InGa3Al2P2As4 (P1, #1) by HSE06 => calculated VBM–CBM gap 1.88 eV
Ge2Sn3Si3 (R3m, #160), external pressure of 2 GPa by PBEsol => calculated VBM–CBM gap 0.00 eV
wurtzite AlN (P63mc), +1% uniaxial strain along [0001] by GW (G₀W₀@PBEsol) => calculated VBM–CBM gap 5.75 eV [measured: unstrained AlN (P63mc): band gap = 6.02 eV (298 K, direct)]
Ga4AlP5 (gallium aluminum phosphide) (Imm2, #44), -3.6% (001) biaxial strain, out-of-plane dimension fixed by HSE06@PBE => calculated VBM–CBM gap 2.02 eV
Cu2SnP2Cl2 (Fmm2, #42), +2.4% uniaxial deformation along [001] by PBE+D3(BJ) => calculated VBM–CBM gap 0.00 eV
rutile titanium(IV) oxide, +2.4% (110) biaxial strain, out-of-plane dimension fixed by HSEsol => calculated VBM–CBM gap 3.13 eV [measured: unstrained TiO2 (rutile, P42/mnm): band gap = 3.0 eV (bulk)]
CaS (calcium monosulfide) (P63/mmc, #194) by HSE06 => calculated VBM–CBM gap 3.91 eV [measured: CaS (Fm-3m): band gap = 4.5 eV]
BaO2 (barium dioxide) (Fm-3m, #225) by HSE06 => calculated VBM–CBM gap 0.00 eV
ThSbTe (P4/nmm, #129), +1.5% (001) biaxial strain, out-of-plane dimension fixed by r2SCAN+rVV10 => calculated VBM–CBM gap 0.00 eV
β-indium(II) selenide by HSE06 => calculated VBM–CBM gap 1.01 eV [measured: band gap = 1.34 eV (single crystal, 17 K, optical absorption edge)]
Na3AsSe4 (P-421c, #114) by HSE06@PBE => calculated VBM–CBM gap 1.36 eV
NbNI (P-6m2, #187) by PBE => calculated VBM–CBM gap 0.00 eV
V2TaMoP4 (vanadium tantalum molybdenum phosphide) (P-6m2, #187), (0001) in-plane biaxial strain of -3% by PBE => calculated VBM–CBM gap 0.00 eV
Fe2Pt3Pd3 (P4mm) by PBE => calculated VBM–CBM gap 0.00 eV
L12 TaIr3 (Pm-3m, #221), (001) in-plane biaxial strain of +2.25% by WC => calculated VBM–CBM gap 0.00 eV
Ba3GeSe4 (Pm-3m, #221), using the Ba3GeS4 cell parameters by r2SCAN (remark: doubtful) => calculated VBM–CBM gap 1.14 eV